First-principles data

With r2SCAN+U, we obtain for SrV4O9 in P4/n an enthalpy of formation of -2.65 eV per atom.
Calculations on V2Co3Sn2 in P-4m2 with r2SCAN meta-GGA yield a calculated electronic band gap of 0.00 eV.
Calculations on Ga3Mo2Se7 in P-6 with r2SCAN+rVV10 with the gap of HSE06, with independent particles yield a n_max at 1550 nm of 3.24.
Calculations on Ti5Fe16Al4Si3 in Immm with r2SCAN meta-GGA yield an incompressibility of 171 GPa.
With r2SCAN+rVV10, we obtain for Sr2HfTe4 in Pbam a net spin moment of 0.00 Bohr magnetons per atom.
Calculations on ordered Hg0.5Zn0.5BeTe2 in I-4 with HSE06 hybrid DFT yield a calculated electronic band gap of 2.14 eV.
Calculations on the (120) surface of AgGaS2 in Pmc21 with r2SCAN meta-GGA yield a specific surface energy of 0.36 J/m^2.
Calculations on ordered Ba0.5Sr1.5ScTaO6 in Pn-3 with r2SCAN meta-GGA (remark: without LO-TO splitting) yield a highest-frequency Γ mode without LO–TO splitting of 832 1/cm.
Calculations on ordered MgSe0.5S0.5 in R-3m (temperature: 300, mass of: S, mass: 79.0) with Boltzmann equation in r2SCAN+rVV10, with S's mass set to 79 yield a directionally averaged κ_L at 300 K from the r2SCAN phonon BTE with one element's mass altered of 7.36 W m⁻¹ K⁻¹, a lattice thermal conductivity along the most conductive direction at 300 K (BTE, r2SCAN, atomic mass of one element changed) of 8.39 W m⁻¹ K⁻¹, a lattice thermal conductivity along the least conductive direction at 300 K (BTE, r2SCAN, one element's atomic mass modified) of 6.84 W m⁻¹ K⁻¹, a lattice thermal conductivity anisotropy κ_max/κ_min at 300 K with one element's mass changed (BTE, r2SCAN) of 1.23, an isotopically pure average lattice thermal conductivity at 300 K (r2SCAN, BTE, one element's mass changed) of 7.55 W m⁻¹ K⁻¹ and a mean phonon Γ/ω at 300 K (r2SCAN BTE, atomic mass of one species altered) of 2.75 %.
Calculations on PdS2 in Pnnm with r2SCAN meta-GGA yield a volume per atom of 20.3 Å^3/atom. Experimentally, PdS2 (Pbca) has a volume of 18.99 Å³/atom (diffraction).
Calculations on LiCu2Al in Fm-3m with r2SCAN meta-GGA yield an enthalpy of formation of -0.21 eV per atom.
With r2SCAN meta-GGA, we obtain for palladium silicide (Pd2Si) in P-62m a volume per atom of 14.1 Å^3/atom. Experimentally, it has a volume of 13.94 Å³/atom (diffraction).
Calculations on 2H-gallium antimonide (temperature: 300) with Boltzmann equation in r2SCAN+rVV10 yield a BTE-calculated mean phonon thermal conductivity κ_ph at 300 K using the r²SCAN functional of 29.34 W m⁻¹ K⁻¹, a lattice thermal conductivity along the least conductive direction at 300 K (BTE, r2SCAN) of 26.69 W m⁻¹ K⁻¹, a max/min LTC anisotropy at 300 K (DFT-r2SCAN + BTE) of 1.15, a mean fractional phonon linewidth ⟨Γ/ω⟩ at T = 300 K from vdW-corrected r²SCAN of 0.5 % and an off-diagonal share of the lattice thermal conductivity at 300 K from r2SCAN Boltzmann transport of 0.10 %. As measured, GaSb (cubic, F-43m) has a thermal conductivity of 0.33 W/(cm K) (300 K).
With r2SCAN, Reuss's bound at 300 K, we obtain for W2Re2Al3 in I4/mmm a r2SCAN Reuss-averaged bulk modulus at 300 K of 223.9 GPa.
With r2SCAN+U, we obtain for sodium cuprate(III) (NaCuO2) in Cmcm a calculated electronic band gap of 1.00 eV.
With HSE06 hybrid DFT, we obtain for wurtzite beryllium selenide a calculated electronic band gap of 4.09 eV. In the lab, BeSe (F-43m) shows a band gap of 4.0 eV.
Calculations on LiGaAl2SnAs4 in R3m with r2SCAN meta-GGA yield a crystal density of 4.22 g/cc, an energy relative to the most stable decomposition products of 26 meV per atom and an atomisation energy per atom of 3.42 eV per atom.
Calculations on La2Y2O5 in R-3m with r2SCAN meta-GGA yield a width of the transparency window above the lowest plasmon of 0.52 eV, a hyperbolic window width ΔE of 0.75 eV, a C* value in CIELAB colour space of 56, a lightness index L* of 70, an a* of 2 and a CIELAB yellow-blue coordinate b* of 56.
Calculations on Ti3P-type Ta3Ge(1 1 0) surface with r2SCAN meta-GGA yield a work function φ of 3.74 eV.
Calculations on strontium cyanate (SrC2O2N2) in R3c with r2SCANh yield a calculated electronic band gap of 5.28 eV.
Calculations on AgBS2 in Ima2 with r2SCAN+rVV10 yield a calculated electronic band gap of 1.33 eV.
With r2SCAN meta-GGA, we obtain for ThSn2O6(1 3 0) surface in Pca21 a specific surface energy of 1.36 J/m^2.
Calculations on InMo3Se4 in P-1 with r2SCAN meta-GGA yield a net spin moment of 0.00 Bohr magnetons per atom.
Calculations on LSO (LSO) with r2SCAN meta-GGA yield an enthalpy of formation of -3.62 eV per atom.
With r2SCAN+rVV10, we obtain for beryllium fluoride (BeF2) in Cmc21 a shear modulus of 16 GPa and a Young's modulus of 42 GPa.
Calculations on ferric titanate (Fe2TiO5) in C2/c with r2SCAN+U, with HSE06's ε∞ yield a highest optical phonon frequency for q → 0 including the nonanalytic term of 792 1/cm and a refractive index for light polarised along the slowest principal axis of 2.48.
Calculations on Ra3SnS in Pnma with r2SCAN meta-GGA yield a volume per atom of 46.1 Å^3/atom.
Calculations on cubic tin telluride(1 0 0) surface with r2SCAN+rVV10 yield a specific surface energy of 0.35 J/m^2.
With r2SCAN meta-GGA, we obtain for Cu2BeSiSe4 in Pmn21 a Δω = ω(compressed) − ω_0 of the highest Raman-active mode at 1% linear compression of 20.9 1/cm.
With Meep, on r2SCAN+rVV10 with the gap of HSE06, we obtain for RhAsSe in Pbca a polarization extinction ratio (PER) of the wire grid at 365 nm of 52.4 dB and a wire-grid polarizer transmittance at 365 nm of 58 %.
Calculations on GdB3O6 in P-6c2 with r2SCAN meta-GGA yield a crystal density of 2.91 g/cc, an energy relative to the most stable decomposition products of 110 meV per atom and an atomisation energy per atom of 6.80 eV per atom.
Calculations on Cs2Te3 in Cmc21 with r2SCAN meta-GGA yield an enthalpy of formation of -0.92 eV per atom.